Calculated properties

Calculations on monoclinic ordered In0.5Ga0.5Sb0.5P0.5 in Cm with DFT (r2SCAN) yield a Γ-point frequency of the computational cell's topmost phonon branch of 340.7 cm⁻¹ and an energy relative to the composition-weighted average of InGaP2 and InGaSb2 in their Cm forms of 49.40 meV/atom.

With PET-OMat-S (machine-learned potential), we obtain for rhombohedral BaSr2Mn2O8 in R3m (remark: doubtful: the cell and its end members may not have kept one structure) an energy relative to the composition-weighted average of Ba3Mn2O8 and Sr3Mn2O8 in their R-3m forms of 14.93 meV/atom.

Calculations on tetragonal Sr2Au2CoO2S2 in I4/mmm with MACE-MPA-0 (machine-learned potential) yield a G_VRH of 28.48 GPa, a Hill-averaged Young's modulus of 75.52 GPa, a C11 of 120.7 GPa, a C12 of 73.48 GPa, a C13 of 43.68 GPa and a C33 of 99.58 GPa.

Calculations on BaZn3O4 in Cmmm with HSE12s yield a computed E_gap of 1.95 eV.

With HSEsol, we obtain for orthorhombic Sr2ZnSi in Amm2 a transverse elastic wave velocity in the polycrystal of 2.512 km s⁻¹ and a Debye temperature from elastic wave velocities of 268.6 K.

With DFT (LDA), we obtain for B19 TiPd (under biaxial strain of -1.2% in the (100) plane) a V/N of 14.5 Å^3/atom. Experimentally, unstrained TiPd (Pm-3m) has a volume of 16.08 Å³/atom (diffraction).

Calculations on rhombohedral NiPt3Au4 in R-3m with MACE-MPA-0 (machine-learned potential) yield a bulk modulus B of 181 GPa.

With TASK, we obtain for monoclinic K4ZnNiSe4 in C2/m (remark: doubtful) a hole conductivity effective mass (directional harmonic mean) of 0.672 m₀.